When trigonal SrLaAg2As2 (strontium lanthanum silver arsenide) (P-3m1) is calculated with vdW-DF3-opt2, the energy of formation is -0.81 eV/atom.

When orthorhombic MgCd2Se3 (magnesium cadmium selenide) (Cmc21) (biaxial ε∥ = -2%, (001) plane) is calculated with r2SCAN meta-GGA, the lowest optical phonon at the zone centre (negative if imaginary) is 36.39 cm⁻¹.

When monoclinic Ba-Mg-Au-Zn compound BaMgAu2Zn2 (C2/m) is calculated with r2SCAN meta-GGA, the volume is 22.5 Å³/atom.

We ran DFT (PBEsol) on NaSnGaF6 (P312) and found that its energy of formation is -2.55 eV/atom.

When orthorhombic CN3Nb2V2 (Amm2) is calculated with DFT (PBEsol), the lowest optical phonon at the zone centre (negative if imaginary) is 197.5 cm⁻¹, the electron-phonon coupling constant λ is 0.267 and the electrons' mean free path at 300 K is 5.933 nm.

We ran r2SCAN meta-GGA on hexagonal W3N (tungsten nitride) (P6322) and found that its density is 17.77 g/cm³, its mean distance to the nearest neighbour is 2.093 Å, its lattice constant a is 5.076 Å, its lattice constant c is 4.737 Å and its mean distance from the W site to its 2 nearest neighbours is 2.093 Å.

When tetragonal Cd-Zn-Pb-Bi compound CdZnPb2Bi4 (I-4) is calculated with r2SCAN+SOC, the density of states within about 0.2 eV of the Fermi level is 0.186 states/eV per atom.

Experiment gives unstrained SnBr2 (Pnma) a band gap of 3.4 eV. When SnBr2 (C2/m) (+0.75% uniaxial strain along [100]) is calculated with DD-PBE0+SOC, the computed smallest direct gap is 2.891 eV.

We ran DFT-LDA on monoclinic Br3ClH3I2Li3 (Cm) and found that its volume is 21.6 Å³/atom.

When tetragonal C4MgN4PbS4 (I-4) is calculated with TM, the volume is 18.4 Å³/atom.

We ran DFT (PBEsol) on rhombohedral ordered Ba0.5Ca0.5F (R-3m) (uniaxial [11-20] strain of +1.6%, laterally clamped) and found that its lowest optical phonon at the zone centre (negative if imaginary) is 104.4 cm⁻¹.

As measured, F3KZn (Pm-3m) at ambient pressure has a volume of 13.29 Å³/atom (diffraction). We ran HSE06 hybrid DFT on perovskite F3KZn (15 GPa) and found that its volume is 11.8 Å³/atom.

When orthorhombic AlGaPSb (Pmm2) is calculated with sX-LDA, the computed band gap is 0.65 eV.

When tetragonal VNbWC3 (vanadium niobium tungsten carbide) (I4mm) (+1% [100] uniaxial strain) is calculated with WC, the density of states within about 0.2 eV of the Fermi level is 0.480 states/eV per atom.

We ran HSEsol on hexagonal ScZrN (scandium zirconium nitride) (P-6m2) ((11-20) biaxial strain, ε∥ = +1.5%, ε⊥ = 0) and found that its density of states within about 0.2 eV of the Fermi level is 0.223 states/eV per atom, its energy relative to the unstrained cell is 6.711 meV/atom and its mean in-plane stress, positive in tension is 4.529 GPa.

We ran r2SCAN meta-GGA on cubic K2NaCaF6 (potassium sodium calcium fluoride) (Fm-3m) (6 GPa) (remark: without LO-TO splitting) and found that its top optical phonon is 531 cm-1.

We ran PET-OMat-S (machine-learned potential) on hexagonal CeCuGe (cerium copper germanide) (P63/mmc) and found that its lowest optical phonon at the zone centre (negative if imaginary) is 55.82 cm⁻¹.

We ran r2SCAN meta-GGA on triclinic Br4CaCl2Li2Mg (P1) (+1% [010] uniaxial strain) and found that its longest distance from Ca to its first shell of neighbours is 2.932 Å and its mean transverse strain is -0.283 %.

When cubic Sr-Ru-Ir compound Sr8RuIr3 (Pm-3m) is calculated with PBEsol+DMFT, the largest lasting moment of a d shell in the paramagnet is 0.208 μB, the largest instantaneous moment of a d shell is 1.226 μB and the mass enhancement of the quasiparticles is 1.077.

When monoclinic Sr3Mg2As4 (strontium magnesium arsenide) (C2/m) is calculated with DFT-LDA (remark: doubtful: it includes the strain energy of another functional's geometry), the energy of formation is -1.01 eV/atom.

When L21 Fe2GaV (biaxial ε∥ = -2.25%, (001) plane) is calculated with DFT (PBEsol), the lowest optical phonon at the zone centre (negative if imaginary) is 208.4 cm⁻¹.

When rhombohedral BrCsF2 (R-3m) is calculated with HSE06+BSE, the binding energy of the lowest direct exciton is 3.081 eV and the energy of the lowest bright exciton is 3.585 eV.

When orthorhombic CaSe3 (calcium selenide) (Cmcm) is calculated with PET-OMat-S+D3(BJ) (machine-learned potential) (remark: doubtful: it relaxed to a cell whose proportions differ from the given one's by over 8%), the highest zone-centre vibration of the computed cell is 248.2 cm⁻¹.

When A15 Fe (biaxial ε∥ = +2.4%, (001) plane) is calculated with MEAM (force field), the lowest optical phonon at the zone centre (negative if imaginary) is 119.5 cm⁻¹.

We ran MACE-MPA-0 (machine-learned potential) on orthorhombic Ti8Pb3Ge (titanium lead germanide) (Imm2) and found that its energy of formation is -0.15 eV/atom.

We ran PBEsol+D3(BJ)-ATM on hexagonal AlAsHNa (P63mc) and found that its shear modulus (Hill average) is 28.66 GPa, its Young's modulus (Hill average) is 69.74 GPa, its elastic constant C11 is 105.6 GPa, its elastic constant C12 is 33.76 GPa and its elastic constant C13 is 19.85 GPa.

When orthorhombic ordered Cs0.6Li0.4I (Imm2) is calculated with AM05 (remark: doubtful: it relaxed to a cell whose proportions differ from the given one's by over 8%), the volume is 42.7 Å³/atom.

When Mo (Im-3m) is measured, the product of resistivity and mean free path is 6.2 10⁻¹⁶ Ω m² (film, 295 K, by Fuchs' model, Fuchs-Sondheimer fit of resistivity against thickness). When unstrained Mo (Im-3m) is measured, the plasma energy is 7.46 eV (Drude fit by eye to infrared optical constants). When Mo (biaxial ε∥ = -0.8%, (110) plane) is calculated with r2SCAN meta-GGA, the density of states within about 0.2 eV of the Fermi level is 0.570 states/eV per atom, the mean Fermi velocity is 8.346 10⁵ m/s, the Drude plasma energy (mean over directions) is 8.758 eV, the resistivity times mean free path, ρλ (mean over directions) is 6.162 10⁻¹⁶ Ω m², the energy relative to the unstrained cell is 2.857 meV/atom and the mean in-plane stress, positive in tension is -3.887 GPa.

We ran BEEF-vdW on orthorhombic GeS (under +4.5% shear between [010] and [100]) and found that its energy relative to the unstrained cell is 1.803 meV/atom and its shear stress is 0.531 GPa.

We ran DD-r2SCANH+SOC on monoclinic Cl4NaOSb (C2/m) and found that its computed smallest direct gap is 3.715 eV.

In the lab, HgTe (F-43m) shows a formation enthalpy of -7.6 kcal/mol, or -0.165 eV/atom (298 K). We ran PET-OMat-S (machine-learned potential) on HgTe (F-43m) and found that its energy of formation is -0.16 eV/atom.

We ran PBEsol+D3(BJ) on tetragonal ordered Cs1.5Rb0.5Se (P-4m2) and found that its computed band gap is 1.83 eV.